DFT results

According to DFT-PBEsol, Mg2AgGaTe3Se (space group Cm) has an E_form of -0.6 eV per atom.
At the SCAN level, Pb2CdSnS4 (space group R-3m) (remark: doubtful: it includes the strain energy of another functional's geometry) shows an E_form of -0.6 eV per atom.
At the PET-MAD-S 1.6 (machine-learned potential) level, In7Bi2 (space group P-31m) shows an E_form of 0.0 eV per atom.
As measured, FeAl (Pm-3m) has a formation enthalpy of -50 kJ/mol (B2). At the MACE-MPA-0 (machine-learned potential) level, B2 FeAl shows an E_form of -0.3 eV per atom.
According to MACE-MPA-0 (machine-learned potential), PbGe3O8 (space group C2/m) has an E_form of -1.5 eV per atom.
According to rVV10, CrMoS4Cl (space group P4/nmm) has an E_form of -0.6 eV per atom.
At the DFT (LDA) level, SnC6Si (space group Amm2) (remark: doubtful: it includes the strain energy of another functional's geometry) shows an E_form of 0.8 eV per atom.
Experimentally, LaAs (NaCl structure, Fm-3m) has a formation enthalpy of -73 kcal/mol. At the DFT-PBEsol level, B2 LaAs shows an E_form of -1.2 eV per atom.
According to DFT (LDA), C24H15NF6O8S8 (space group P-1) has an E_form of -0.4 eV per atom.
At the SCAN level, BePbPSb (space group Cc) (remark: doubtful: it includes the strain energy of another functional's geometry) shows an E_form of 0.0 eV per atom.
At the DFT-r2SCAN level, FeNi5 (space group P-62m) shows an E_form of 0.0 eV per atom.
According to DFT (LDA), NbGe7C8 (space group P3m1) has an E_form of 0.4 eV per atom.
According to DFT (LDA), Pb3S4 (space group Pbam) (remark: doubtful: it includes the strain energy of another functional's geometry) has an E_form of -0.4 eV per atom.
According to DFT-r2SCAN, BaLa2Pt (space group R-3m) has an E_form of -0.6 eV per atom.
According to DFT-PBEsol, TlAgMnSnBr6 (space group R3) has an E_form of -0.7 eV per atom.
According to MS-B86bl, CuNi4In (space group P-6m2) (remark: doubtful: it includes the strain energy of another functional's geometry) has an E_form of 0.1 eV per atom.
According to DFT-PBEsol, HfZr3Mo2Ge4 (space group Amm2) has an E_form of -0.7 eV per atom.
At the DFT-PBEsol level, V6OsCo (space group Pm-3) shows an E_form of -0.3 eV per atom.
According to DFT-PBEsol, Al2NAs (space group R-3m) has an E_form of -0.2 eV per atom.
At the DFT-PBEsol level, Mn2Co4SiGe (space group P4/mmm) shows an E_form of -0.4 eV per atom.
According to MS2, GeSi8C3 (space group P3m1) (remark: doubtful: it includes the strain energy of another functional's geometry) has an E_form of 0.4 eV per atom.
According to DFT-PBEsol, MgAl2N (space group P63/mmc) has an E_form of -0.4 eV per atom.
At the DFT-r2SCAN level, Ta7Ru (space group I4/mmm) shows an E_form of -0.1 eV per atom.
According to optB88-vdW, UCr4C4 (space group I4/m) (remark: doubtful: it includes the strain energy of another functional's geometry) has an E_form of -0.2 eV per atom.
At the vdW-DF2 level, BaMg3O4 (space group Cmmm) shows an E_form of -2.7 eV per atom.
In the lab, MgSb2O6 (P42/mnm) shows a formation enthalpy of -1733 kJ/mol (at 298 K, from the Gibbs energy and entropy). According to DFT-PBEsol, MgSb2O6 (space group P-31m) has an E_form of -1.8 eV per atom.
According to r²SCAN+D4, BiInTe3 (space group R3m) has an E_form of -0.3 eV per atom.
According to DFT-HSE06, InGaAl5As7 (space group R3m) has an E_form of -0.6 eV per atom.
At the DFT-HSE06 level, ScBiTe (space group P4/nmm) shows an E_form of -0.9 eV per atom.
According to DFT (LDA), LuMn2Sn2 (space group I4/mmm) (remark: not the ground state; doubtful: it includes the strain energy of another functional's geometry) has an E_form of 0.0 eV per atom.
According to DFT-r2SCAN, BaPd2Te4 (space group P21/m) has an E_form of -0.8 eV per atom.
At the AM05 level, NiPdCu4Zn6 (space group I4/mmm) (remark: doubtful: it includes the strain energy of another functional's geometry) shows an E_form of -0.2 eV per atom.